First-principles data

Task: estimate the r2SCAN meta-GGA result for MgCrB4 (Pbam).
Answer: volume per atom 9 A^3/atom

Q: What does r²SCAN+rVV10 give for Y₂CuGe₃ (yttrium copper germanide) (P6/mmm, #191)?
A: The volume per atom is 20 A^3/atom.

Task: estimate the r2SCAN meta-GGA result for Cs2In2(Te4O10)(TeO3)2 (P-1).
Answer: volume per atom 18 A^3/atom
Experimentally, it has a volume of 17.95 Å³/atom (298 K, diffraction).

Q: What does r²SCAN+rVV10 give for Zr₅Sb₃As (P6₃/mcm, #193)?
A: The volume per atom is 21 A^3/atom.

Q: What does r2SCAN meta-GGA give for SrMn2As2 (I4/mmm)?
A: The volume per atom is 22 A^3/atom.

Task: estimate the r2SCAN meta-GGA result for Sc₂InS (scandium indium sulfide) (R3̄m, #166).
Answer: volume per atom 21 A^3/atom

Q: What does HSE06+D3 give for SbSiSe (Pnna, #52)?
A: The volume per atom is 27 A^3/atom.

Q: What does r²SCAN+rVV10 give for intermetallic K₃Ag₂ (C2/c, #15)?
A: The volume per atom is 37 A^3/atom.

Task: estimate the r2SCAN meta-GGA result for Th₅Ge₄Se (Immm, #71).
Answer: volume per atom 28 A^3/atom

Q: What does r2SCAN meta-GGA give for intermetallic Ta₂Mo (P4/nmm, #129)?
A: The volume per atom is 17 A^3/atom.

Q: What does r2SCAN meta-GGA give for iron tetraboride (Pnnm, #58)?
A: The volume per atom is 7 A^3/atom.
Measurements on FeB4 (Pnnm) find a volume of 7.28 Å³/atom (diffraction).

Q: What does r2SCAN meta-GGA give for intermetallic Ca₂CoIn₈ (P4/mmm, #123)?
A: The volume per atom is 24 A^3/atom.

Q: What does r2SCAN meta-GGA give for Sc₂Zr₂N₃ (scandium zirconium nitride) (C2/m, #12)?
A: The volume per atom is 14 A^3/atom.

Task: estimate the r²SCAN+rVV10 result for Ac3Zn2Si4 (C2/m).
Answer: volume per atom 24 A^3/atom

Task: estimate the HSEsol result for In6WO12 (R-3).
Answer: volume per atom 12 A^3/atom
As measured, In6WO12 (R-3) has a volume of 12.19 Å³/atom (diffraction).

Q: What does r2SCAN meta-GGA give for Mn3C (Pnma)?
A: The volume per atom is 11 A^3/atom.

Task: estimate the r2SCAN meta-GGA result for ruthenium diselenide (Pa3̄, #205).
Answer: volume per atom 18 A^3/atom
As measured, it has a volume of 17.42 Å³/atom (diffraction).

Q: What does r2SCAN meta-GGA give for intermetallic LaCo₂Ga₉ (P6/mmm, #191)?
A: The volume per atom is 17 A^3/atom.

Task: estimate the r2SCAN meta-GGA result for Ge₂Te₃ (C2, #5).
Answer: volume per atom 36 A^3/atom

Q: What does r2SCAN meta-GGA give for intermetallic BaInSn (P6̄m2, #187)?
A: The volume per atom is 35 A^3/atom.

Q: What does HSE06 hybrid DFT give for BaMgO₂ (barium magnesium oxide) (P3₁21, #152)?
A: The volume per atom is 17 A^3/atom.

Task: estimate the r2SCAN meta-GGA result for IrIn5 (I4/mcm).
Answer: volume per atom 23 A^3/atom

Task: estimate the r²SCAN+U+rVV10 result for CrNbO5 (P4/n).
Answer: volume per atom 13 A^3/atom

Q: What does HSE06 hybrid DFT give for Ba3MoO6 (P21/c)?
A: The volume per atom is 17 A^3/atom.